First-principles data

When the (010) surface of Y6GeTe3Se2 (C2/m) (18.6 Å film) is calculated with HSE12s, the work function Φ is 2.69 eV.
We ran DFT-r2SCAN on a silver-on-niobium substitution (AgNb) in beta-Nb2C (1 out of 18) and found that its cell length a is 5.427 Å, its lattice parameter c is 4.956 Å, its average of the 3 shortest interatomic distances from the doping site is 2.305 Å and its volume change per atom is 0.135 %.
When a chlorine-on-oxygen substitution (ClO) in Cs3TeO4F (P-43m) (1 out of 16) is calculated with GW (G0W0 from r2SCAN) (remark: doubtful), the calculated widest band gap in the vicinity of the Fermi level is 3.241 eV.
When a palladium-on-niobium substitution (PdNb) in LiNbO2 (P6_3/mmc) (1 out of 8) is calculated with vdW-DF-cx, the calculated widest band gap in the vicinity of the Fermi level is 0.447 eV and the calculated gap between the highest occupied and lowest unoccupied levels is 0.000 eV.
When the (110) surface plane of Mg2NiCu (Fm-3m) (6.5 Å slab) is calculated with DFT-r2SCAN, the calculated band gap is 0.00 eV.
When Ca4HfPtO8 (P2/m) is calculated with DFT-PBEsol, the G_VRH is 66.45 GPa, the modulus of elasticity (Hill average) is 170.7 GPa, the max. Γ phonon freq. (computed cell) is 645.0 1/cm, the mixing energy relative to Ca2PtO4 and Ca2HfO4 in the Pbam structure is 0.961 meV/atom, the Poisson's ratio (Voigt–Reuss–Hill average) is 0.284 and the vL (polycrystal) is 5.970 km/s.
We ran r2SCAN+SOC on Sb substituting for Te (site 4 of 5) in Hg5ZnSeTe5 (P1) (1 in 15) and found that its calculated gap between the highest occupied and lowest unoccupied levels is 0.000 eV.
When the (001) surface of Co3Si (Cmcm) (7.3 Å film) is calculated with DFT-HSE06 (remark: doubtful: the cells may be in different spin or electronic states, so their differences needn't come from the stated change), the net magnetization is 1.25 Bohr magnetons per atom.
When the (0001) surface plane of Pt2Ag (P-3m1) (14.0 Å slab) is calculated with DFT-PBEsol, the work function Φ is 5.90 eV.
We ran HSE06+D3 on Al2Se5 (C2/m) and found that its calculated Eg (direct) is 2.414 eV.
When pyrite-type GeN2 is calculated with DFT-r2SCAN, the calculated widest band gap in the vicinity of the Fermi level is 2.964 eV and the calculated gap between the highest occupied and lowest unoccupied levels is 2.964 eV.
We ran PET-OMat-S (machine-learned potential) on BaCaZn (P4/nmm) and found that its formation energy is -0.14 eV/atom.
When Ti substituting for Mo in Ta4Mo2RuCo (R-3m) (1 in 8) is calculated with HSEsol, the D(E) averaged from about 0.4 eV below to about 0.4 eV above EF is 0.317 states/eV per atom, the spin polarization near EF is 10.90 %, the cell spin magnetic moment is 8.464 μB and the largest local spin magnetic moment μ_spin is 1.879 μB.
We ran MACE-MPA-0 (machine-learned potential) on a cobalt-on-ruthenium substitution (CoRu) in Nb6RuAu (Pm-3) (1 out of 4) and found that its energy of substitution is 0.90 eV.
We ran DFT-r2SCAN on the (010) surface of Ta3V2Mo3 (Immm) (11.2 Å film) and found that its work function Φ is 4.75 eV.
We ran PET-MAD-S 1.6 (machine-learned potential) on K2N2Cl (C2/m) (remark: without LO-TO splitting) and found that its highest Γ-point phonon frequency is 1949 1/cm.
We ran DFT-r2SCAN on an indium-on-magnesium substitution (InMg) in Mg2Sc3Hf (P4/mmm) (1 out of 8) and found that its energy of substitution is -1.21 eV.
When a neutral magnesium antisite on the tin site (MgSn) in Mg5Sn2 (C2/c) (Mg-rich case, periodic cell with 28 atoms) is calculated with SCAN+rVV10 (remark: doubtful: it includes the strain energy of another functional's geometry), the formation energy E_f is 0.30 eV.
We ran DFT-r2SCAN on ZrTiNi2Si2 (Amm2) and found that its D(E) averaged from about 0.4 eV below to about 0.4 eV above EF is 0.599 states/eV per atom.
We ran HSE12s on BeP2 (P2_1/c) and found that its calculated Eg (direct) is 1.760 eV.
We ran PET-MAD-S 1.6+D3(BJ) (machine-learned potential) on TaNbP2 (C2) and found that its G_VRH is 102.6 GPa, its modulus of elasticity (Hill average) is 256.6 GPa and its Poisson's ratio (Voigt–Reuss–Hill average) is 0.251.
We ran DFT-PBEsol on a (110) film of PtAuGa2 (about 9 Å thick (on the ordered crystal's own axes), with Zn for the outermost Ga) (remark: doubtful) and found that its D(E) averaged from about 0.2 eV below to about 0.2 eV above EF is 0.266 states/eV per atom.
We ran DFT-PBEsol on Ga substituting for Sn in Sn2Nb2O7 (C2/m) (25% Ga) (remark: doubtful) and found that its calculated widest band gap in the vicinity of the Fermi level is 0.452 eV. When undoped Sn2Nb2O7 (pyrochlore, cubic, Fd-3m) is measured, the band gap is 2.22 eV (powder, UV-vis diffuse reflectance).
When a neutral antimony antisite on the tellurium site (SbTe) (site 5 of 5) in Bi2Sb2STe5 (Cm) (calculated in a cell of 30 atoms) is calculated with PBEsol+D3 (remark: doubtful), the cell spin magnetic moment is 0.002 μB and the largest local spin magnetic moment μ_spin is 0.000 μB.
We ran optB88-vdW on the (110) surface plane of SnPtGe (F-43m) (8.8 Å slab) and found that its surface energy γ is 0.69 J/m².
We ran MACE-MPA-0 (machine-learned potential) on the (101) surface plane of Cu2CoBr4 (I-42m) (14.8 Å slab) and found that its surface energy γ is 0.05 J/m².
We ran DFT-r2SCAN on a neutral B interstitial in UCu4Al8 (I4/mmm) (26-atom cell) and found that its D(E) averaged from about 0.4 eV below to about 0.4 eV above EF is 0.412 states/eV per atom, its spin polarization near EF is 23.87 %, its cell spin magnetic moment is 5.093 μB and its largest local spin magnetic moment μ_spin is 1.930 μB.
We ran PET-MAD-S 1.6 (machine-learned potential) on a germanium-on-aluminum substitution (GeAl) in HfNb2Al2 (P4/mbm) (1 out of 12) and found that its energy of substitution is -1.04 eV.
We ran DFT-HSE06 on BaPt2In (P6_3/mmc) (remark: doubtful) and found that its D(E) averaged from about 0.4 eV below to about 0.4 eV above EF is 0.323 states/eV per atom.
We ran DFT-PBEsol on a neutral vacancy on the nitrogen sublattice (VN) (site 7 of 8) in In5Ga2AlN8 (P3m1) (calculated in a cell of 48 atoms) and found that its calculated widest band gap in the vicinity of the Fermi level is 0.584 eV and its calculated gap between the highest occupied and lowest unoccupied levels is 0.000 eV.
We ran rVV10 on a two-dimensional structure of NbNiTe5 (Cmcm) (2 ML) (remark: doubtful) and found that its D(E) averaged from about 0.2 eV below to about 0.2 eV above EF is 0.306 states/eV per atom.
When PtB (R-3m) is calculated with r2SCAN+SOC (remark: doubtful), the D(E) averaged from about 0.4 eV below to about 0.4 eV above EF is 0.208 states/eV per atom.